Calculated properties

Within GGA-PBEsol, Fe6Mn3PdNi2 in P4/mmm (same cell size and shape as Fe6Pt3PdNi2) is found to have a magnetic moment per atom of 2.29 Bohr magnetons per atom. Within HSE06 hybrid DFT, NiPt in P2/m is found to have a magnetic moment per atom of 0.68 Bohr magnetons per atom. In the lab, Ni0.5Pt0.5 (alloy, Fm-3m) shows a saturation moment per atom of 0.22 μB (average moment per atom). Within GGA-PBEsol, AcMnTeO6 in P-31c is found to have a magnetic moment per atom of 0.44 Bohr magnetons per atom. Within r2SCANh, TiMnO4 in P21/c is found to have a magnetic moment per atom of 0.00 Bohr magnetons per atom. Within HSE06 hybrid DFT, LiMnZrS4 in Imma is found to have a magnetic moment per atom of 0.57 Bohr magnetons per atom. FeBi2 in I4/mcm (up-up-down-down magnetic structure) was studied in OFR2, where its magnetic moment per atom equals 0.00 Bohr magnetons per atom. Within r2SCAN meta-GGA, PtCo3B2 in Fmm2 (same cell size and shape as NiCo3B2) is found to have a magnetic moment per atom of 0.64 Bohr magnetons per atom. Cu2NiO2 in C2/c (90-degree spiral spin configuration) was studied in GGA-PBEsol, where its magnetic moment per atom equals 0.00 Bohr magnetons per atom. Within LAK, double perovskite Pb2FeMoO6 (remark: doubtful) is found to have a magnetic moment per atom of 0.40 Bohr magnetons per atom. Within TM, V2InO6 in C2/m is found to have a magnetic moment per atom of 0.11 Bohr magnetons per atom. ErLa2O4Cl in P4/mmm was studied in PBEsol+SOC (remark: not the ground state), where its magnetic moment per atom equals 0.36 Bohr magnetons per atom. Within r2SCAN meta-GGA, RuCo4Ni3 in Pmmm is found to have a magnetic moment per atom of 1.37 Bohr magnetons per atom.